DFT results

CrNb₃S₆ (chromium niobium sulfide) in P6₃22, No. 182 / r²SCAN+rVV10 / magnetic moment per atom: 0.3 Bohr magnetons per atom [expt.: saturation moment per atom 0.268 μB (sqrt3 x sqrt3 Cr-intercalated 2H-NbS2, single crystal, 2 K, M(H) magnetometry)]
BaAl2S4 in Fdd2 / r²SCAN / magnetic moment per atom: 0.0 Bohr magnetons per atom
Ti-Pd-Al compound TiPdAl in P6₃/mmc, No. 194 / r²SCAN / magnetic moment per atom: 0.0 Bohr magnetons per atom
Ag₂Ba₂Se₃ (silver barium selenide) in R3̄m, No. 166 / r²SCAN+rVV10 / magnetic moment per atom: 0.0 Bohr magnetons per atom
KOH·3H₂O in Amm2, No. 38 / r²SCAN+rVV10 / magnetic moment per atom: 0.0 Bohr magnetons per atom
WOF₃ in P4₂/mnm, No. 136 / r²SCAN+rVV10 / magnetic moment per atom: 0.0 Bohr magnetons per atom
magnesium hexafluorostannate in R3̄, No. 148 / PBE / magnetic moment per atom: 0.0 Bohr magnetons per atom
Ca-La-Zn compound CaLaZn₂ in Fm3̄m, No. 225 / r²SCAN / magnetic moment per atom: 0.0 Bohr magnetons per atom
perovskite RbUO₃ / r²SCAN+U / magnetic moment per atom: 0.0 Bohr magnetons per atom
NaAs2F7 in Pmmn / r²SCAN+rVV10 / magnetic moment per atom: 0.0 Bohr magnetons per atom
Cs₃RbI₄ (cesium rubidium iodide) in Pm3̄m, No. 221 / r²SCAN+rVV10 / magnetic moment per atom: 0.0 Bohr magnetons per atom
VCo2 in Pnma / PBEsol / magnetic moment per atom: 0.0 Bohr magnetons per atom
LiMnAlO4 in Imma / r²SCAN+U / magnetic moment per atom: 0.0 Bohr magnetons per atom
BaAgAs in P63/mmc / r²SCAN / magnetic moment per atom: 0.0 Bohr magnetons per atom
BaThZn₄Si₄ (barium thorium zinc silicide) in P4/mmm, No. 123 / r²SCAN+rVV10 / magnetic moment per atom: 0.0 Bohr magnetons per atom
Cs-Li-Mg-Bi compound CsLiMg₂Bi₂ in C2/m, No. 12 / HSEsol / magnetic moment per atom: 0.0 Bohr magnetons per atom